First-principles data

delafossite CuScO2 (space group R-3m) (+1.5% (11-20) biaxial strain) was studied in TASK, where its theoretical minimum vertical band gap equals 2.951 eV. Experiment gives unstrained CuScO2 (3-layer polytype, R-3m) an optical gap of 3.88 eV (powder, UV-vis absorption spectra).
Within LDA, Pb2BaTe2Se (space group Immm) is found to have a V/N of 33.6 A^3/atom.
BaAu2 (space group P6/mmm) was studied in SOGGA11, where its C33 equals 36.68 GPa, its C44 equals 17.34 GPa, its Poisson's ratio (Voigt–Reuss–Hill average) equals 0.315, its isotropic aggregate VP equals 2.385 km/s, its polycrystalline shear wave velocity equals 1.238 km/s and its Debye temperature from elastic constants equals 133.8 K.
Co2U (space group Fd-3m) was studied in LDA, where its N(E) within ~0.2 eV of EF equals 2.029 states/eV per atom and its highest spin magnetic moment among all atomic sites equals 0.000 Bohr magnetons.
Within HSE06, CsRb2CoO4 (space group I-4m2) (remark: doubtful: two programs disagree under PBEsol) is found to have a highest spin magnetic moment among all atomic sites of 2.112 Bohr magnetons.
Within WC, PtTe (space group P63/mmc) is found to have a V/N of 22.0 A^3/atom. Experimentally, it has a volume of 19.93 Å³/atom (diffraction).
Within r2SCAN, beta-Ca3N2 is found to have a theoretical minimum vertical band gap of 1.353 eV. When Ca3N2 (α, anti-bixbyite, Ia-3) is measured, the band gap is 1.55 eV.
Al4GaSb5 (space group I-4m2) was studied in MACE-MPA-0 (machine-learned potential), where its G_VRH equals 25.35 GPa, its VRH-averaged elastic modulus E equals 65.56 GPa, its C11 equals 92.41 GPa, its C12 equals 24.80 GPa, its C13 equals 41.57 GPa and its C33 equals 74.81 GPa.
BaCuCrAs2 (space group I-4m2) (spins parallel) was studied in PBEsol, where its length of lattice vector a equals 4.048 angstrom, its lattice parameter c equals 12.72 angstrom, its crystallographic density Dx equals 6.417 g/cc and its average nearest-neighbor distance ⟨dNN⟩ equals 2.629 angstrom.
NiCrSi (space group Pnma) (++−− spin pattern) was studied in LDA, where its total magnetic moment per atom equals 0.00 Bohr magnetons per atom.
Within vdW-DF3-opt1, Cu8AgAu (space group P2/m) (remark: doubtful: it includes the strain energy of another functional's geometry) is found to have an E_form of 0.07 eV atom⁻¹.
Within HSE06+D3, SiCl4 (space group I-43m) (at 0.5 GPa) is found to have a theoretical energy gap of 7.21 eV.